{"formula": "VCrRbCl6", "sg": "P-31m, No. 162", "xc": "PET-OMat-S (machine-learned potential)", "ΔHf [eV atom⁻¹]": -1.54}
{"formula": "GaO", "sg": "Imm2, No. 44", "xc": "DFT-HSE06", "elastic Debye temperature θD [K]": 413.2}
{"formula": "Sn2SeTe", "case": "sheet", "xc": "rev-vdW-DF2", "remark": "doubtful", "electron effective mass m* [m_0]": 0.11}
{"formula": "Ti2BiNaO6", "sg": "C2/c, No. 15", "xc": "WC", "remark": "doubtful: it includes the strain energy of another functional's geometry", "ΔHf [eV atom⁻¹]": -2.44}
{"formula": "AlBN2", "sg": "P3m1, No. 156", "xc": "QSGW", "calculated VBM–CBM gap [eV]": 6.47}
{"formula": "MnSi", "sg": "Pm-3m, No. 221", "xc": "DFT-r2SCAN", "density [g/cm³]": 6.516, "⟨dNN⟩ [Å]": 2.395, "unit cell dimension a [Å]": 2.766, "⟨d⟩ from the Mn site to its 8 NNs [Å]": 2.395, "observed": "MnSi (P213): density 5.9 g/cm³ (288 K)"}
{"formula": "AgCu5P", "sg": "P4/mmm, No. 123", "case": "[110]–[001] shear strain: +6.75%", "xc": "DFT-r2SCAN", "electronic density of states near the Fermi level (within about 0.2 eV) [states/eV per atom]": 0.315, "total energy per atom referenced to zero strain [meV atom⁻¹]": 6.477, "shear stress component [GPa]": 2.440}
{"formula": "FeScC2", "sg": "Amm2, No. 38", "xc": "DFT-r2SCAN", "electronic density of states near the Fermi level (within about 0.2 eV) [states/eV per atom]": 0.482, "mean magnitude of the group velocity on the Fermi surface [10⁵ m/s]": 2.686, "spin polarization near the Fermi level [%]": -53.21, "largest local spin magnetic moment μ_spin [μB]": 1.694}
{"formula": "SnFeBe4", "sg": "F-43m, No. 216", "xc": "BEEF-vdW", "K0 [GPa]": 144}
{"formula": "C10H6Te2", "sg": "P-1, No. 2", "case": "-3.6% biaxial strain in (001), no Poisson relaxation", "xc": "HSE06+D3", "calculated VBM–CBM gap [eV]": 2.61}
{"formula": "AgLi5Se4", "sg": "C2/m, No. 12", "xc": "TM", "electronic density of states near the Fermi level (within about 0.2 eV) [states/eV per atom]": 0.133}
{"formula": "AlLaMgO4", "sg": "Aem2, No. 39", "xc": "DFT-PBEsol", "average volume per atom [Å3/atom]": 13.0}
{"formula": "InSe", "sg": "I4/mmm, No. 139", "case": "-3% biaxial strain in (110), no Poisson relaxation", "xc": "DFT-r2SCAN", "⟨dNN⟩ [Å]": 2.605, "shortest In nearest-neighbour distance [Å]": 2.605, "first-shell In bond distance (max.) [Å]": 2.960}
{"formula": "Au6Si", "sg": "R-3m, No. 166", "xc": "DFT-HSE06", "ΔHf [eV atom⁻¹]": 0.13}
{"formula": "ZnSrSi2O6", "sg": "R-3, No. 148", "case": "lattice fixed to that of SrZnC2O6", "xc": "DFT-HSE06", "electron effective mass m* [m_0]": 0.45}
{"formula": "RhSrBaGe", "sg": "R3m, No. 160", "case": "biaxial ε∥ = -1%, (0001) plane", "xc": "DFT-r2SCAN", "electronic density of states near the Fermi level (within about 0.2 eV) [states/eV per atom]": 0.990, "total energy per atom referenced to zero strain [meV atom⁻¹]": 2.172, "half-trace of the in-plane stress tensor (compression negative) [GPa]": -0.913}
{"formula": "RhCaF6", "sg": "R-3m, No. 166", "xc": "PBEsol+DMFT", "calculated VBM–CBM gap [eV]": 1.08}
{"formula": "MgCd2Se2Te", "sg": "P3m1, No. 156", "xc": "WC", "harmonic mean of the directional hole effective masses [m_0]": 0.278}
{"formula": "AlSiO3", "sg": "P-31m, No. 162", "xc": "SCAN", "calculated VBM–CBM gap [eV]": 5.86}
{"formula": "ilmenite-type MgGeO3", "case": "+0.5% [0001] uniaxial strain", "xc": "DFT-HSE06", "calculated Eg^dir [eV]": 6.146, "harmonic mean of the directional hole effective masses [m_0]": 1.593, "total energy per atom referenced to zero strain [meV atom⁻¹]": 0.159, "σ_uniaxial (tensile > 0) [GPa]": 1.440, "observed": "unstrained MgGeO3 (Pbca): optical gap 5.68 eV (polycrystal, 295 K, diffuse reflectance)"}
{"formula": "PtFeMnTi", "sg": "F-43m, No. 216", "case": "biaxial ε∥ = +2.25%, (001) plane", "xc": "DFT-PBEsol", "magnetization M [μB/atom]": 1.25}
{"formula": "Co2Pd3Ni4", "sg": "C2/m", "xc": "EAM (force field)", "isotropic shear modulus μ (Hill approximation) [GPa]": 50.99, "Young's modulus E in the Hill approximation [GPa]": 138.1, "Poisson's ratio from the Hill-averaged bulk and shear moduli": 0.354, "longitudinal sound velocity vl (polycrystalline) [km s⁻¹]": 4.769, "polycrystalline shear wave velocity [km s⁻¹]": 2.266, "elastic Debye temperature θD [K]": 327.1}
{"formula": "Hf3TiC2S2", "sg": "P-6m2", "xc": "PET-MAD-S 1.6 (machine-learned potential)", "isotropic shear modulus μ (Hill approximation) [GPa]": 125.3, "Young's modulus E in the Hill approximation [GPa]": 298.8, "highest Gamma-point phonon wavenumber of the calculated cell [cm^-1]": 609.8, "energy per atom referenced to the P3m1 atomic arrangement [meV atom⁻¹]": 3.907, "Poisson's ratio from the Hill-averaged bulk and shear moduli": 0.192, "longitudinal sound velocity vl (polycrystalline) [km s⁻¹]": 5.812}
{"formula": "Ni2Pt2Co3Fe3", "sg": "Pm, No. 6", "xc": "optB88-vdW", "calculated VBM–CBM gap [eV]": 0.00}